CrO3S6W2 (Cmmm) by PET-OMat-S (machine-learned potential) (remark: doubtful: it relaxed to a cell whose proportions differ from the given one's by over 8%; without LO-TO splitting) → highest-frequency Γ mode without LO–TO splitting 645 cm-1
AlNi2Si (P4/mmm) by MACE-MPA-0 (machine-learned potential) (remark: without LO-TO splitting) → highest-frequency Γ mode without LO–TO splitting 339 cm-1
CuPt-ordered AsIn2P, +1% axial strain along [0001] at fixed cross-section by GFN1-xTB (tight binding) (remark: without LO-TO splitting) → highest-frequency Γ mode without LO–TO splitting 321 cm-1
barium silicide (BaSi2) (P-3m1), keeping the CaSi2 lattice by WC (remark: without LO-TO splitting) → highest-frequency Γ mode without LO–TO splitting 523 cm-1 [measured: BaSi2 (orthorhombic, Pnma): highest zone-centre phonon 486 cm⁻¹ (film, Raman microscopy)]
Al3As2BN2 (Pmm2) by SevenNet-0 (machine-learned potential) (remark: doubtful: it relaxed to a cell whose proportions differ from the given one's by over 8%; without LO-TO splitting) → highest-frequency Γ mode without LO–TO splitting 779 cm-1
hexagonal diamond Si (P63/mmc), +1% uniaxial strain along [1-100], other dimensions held by PET-OMat-S (machine-learned potential) (remark: without LO-TO splitting) → highest-frequency Γ mode without LO–TO splitting 502 cm-1 [measured: unstrained Si (4-layer polytype, P63/mmc): highest zone-centre phonon 516 cm⁻¹ (powder, Raman at room temperature)]
hexagonal cadmium(II) selenide by PBE+D3(BJ) (remark: without LO-TO splitting) → highest-frequency Γ mode without LO–TO splitting 186 cm-1
zincblende indium monoarsenide (F-43m) by PBEsol+D3(BJ)-ATM (remark: without LO-TO splitting) → highest-frequency Γ mode without LO–TO splitting 216 cm-1 [measured: highest zone-centre phonon 217.3 cm⁻¹ (zinc blende, 300 K, Raman)]
cubic caesium tin bromide, uniaxial strain ε = -2% along [110] by PET-OMat-S (machine-learned potential) (remark: without LO-TO splitting) → highest-frequency Γ mode without LO–TO splitting 55 cm-1
SSeSn (P-3m1), under biaxial strain of +1.5% in the (0001) plane by PET-MAD-S 1.6+D3(BJ) (machine-learned potential) (remark: without LO-TO splitting) → highest-frequency Γ mode without LO–TO splitting 329 cm-1
CSTa2 (R-3m), under biaxial strain of -3.6% in the (10-10) plane by GGA-PBEsol (remark: without LO-TO splitting) → highest-frequency Γ mode without LO–TO splitting 768 cm-1
GeSi3 (P3m1) by DFT-LDA (remark: without LO-TO splitting) → highest-frequency Γ mode without LO–TO splitting 500 cm-1 [measured: Si0.75Ge0.25 (diamond-type random alloy, Fd-3m): highest zone-centre phonon 502 cm⁻¹ (film, 300 K, Raman scattering)]
Al4AsSb3 (P-43m) by PET-OMat-S (machine-learned potential) (remark: without LO-TO splitting) → highest-frequency Γ mode without LO–TO splitting 341 cm-1
fluorite MgF2 (Fm-3m) by PET-OMAD-S (machine-learned potential) (remark: without LO-TO splitting) → highest-frequency Γ mode without LO–TO splitting 394 cm-1 [measured: MgF2 (rutile, P42/mnm): highest zone-centre phonon 511.2 cm⁻¹ (single crystal, 300 K, Raman spectroscopy)]
CFe2Zr (Fm-3m) by MACE-MPA-0 (machine-learned potential) (remark: without LO-TO splitting) → highest-frequency Γ mode without LO–TO splitting 239 cm-1
CsCl-type MgPd (Pm-3m), +3% uniaxial strain along [001] by EAM (force field) (remark: without LO-TO splitting) → highest-frequency Γ mode without LO–TO splitting 289 cm-1